{"formula": "alpha-NiMoO4", "sg": "C2/m", "case": "Cr substituting for Ni (site 2 of 2), 1 in 4", "xc": "DFT (r2SCAN)", "total magnetic moment per cell [Bohr magnetons]": 8}
{"formula": "hexagonal In₃AgZr₅", "sg": "P6₃/mcm, No. 193", "xc": "TASK", "N(E) within ~0.4 eV of EF [states/eV per atom]": 0.752}
{"formula": "UPb2TeO8", "sg": "P21/c", "xc": "hybrid DFT (HSE06)", "average volume per atom [Å³/atom]": 15.1, "expt.": "volume = 14.77 Å³/atom (296 K, diffraction)"}
{"formula": "SrPtO3", "sg": "R-3", "case": "(10-11) surface, 9.2 Å film", "xc": "BLYP", "electron affinity χ [eV]": 4.54}